Calculated properties

1. NaZnSb (space group F-43m): MACE-MPA-0 (machine-learned potential) shear modulus (Hill average) 6.13 GPa, Young's modulus (Hill average) 17.30 GPa, elastic constant C11 48.40 GPa, elastic constant C12 23.92 GPa, elastic constant C44 3.71 GPa, Poisson's ratio (Hill average) 0.410
2. 2H-SiC (space group P6_3mc), +6.75% shear strain between [11-20] and [1-100]: r2SCAN static dielectric constant 10; vs experiment: unstrained SiC (α, P63mc): static permittivity 9.8
3. AlInP2 (space group P3m1), at 4 GPa: DD-r²SCANH computed smallest direct gap 2.799 eV; vs experiment: Al0.5In0.5P (alloy, F-43m): smallest direct gap 2.69 eV (film, 5 K)
4. NbTi2CN2 (space group Amm2): PBEsol density of states within about 0.2 eV of the Fermi level 0.701 states/eV per atom, Drude plasma energy (mean over directions) 2.971 eV, resistivity times mean free path, ρλ (mean over directions) 12.90 10⁻¹⁶ Ω m²
5. Pd3TaTi4 (space group P4/mmm): PET-MAD-S 1.6 (machine-learned potential) bulk modulus 146 GPa
6. RuAl (space group P4/mmm): r²SCAN+SOC density of states within about 0.4 eV of the Fermi level 0.731 states/eV per atom
7. CdBeSe2 (space group Cm), -2.25% biaxial strain in the (010) plane: mBEEF volume 22 Å³/atom
8. AgGeSb (space group P2_13): HSE06 computed band gap 0.0 eV
9. BaSrAl4S4Se4 (space group C222): PET-OMat-S (machine-learned potential) volume 27 Å³/atom
10. ZnRh2Ba2 (space group R-3m), -2.4% biaxial strain in the (0001) plane: PET-OMat-S (machine-learned potential) lowest optical phonon at the zone centre (negative if imaginary) 30.27 cm⁻¹
11. HgScAu2Si2 (space group P-6m2), +1.5% biaxial strain in the (0001) plane: WC density of states within about 0.2 eV of the Fermi level 0.315 states/eV per atom
12. MgZn2Al3 (space group Cmmm): HSE06 volume 17 Å³/atom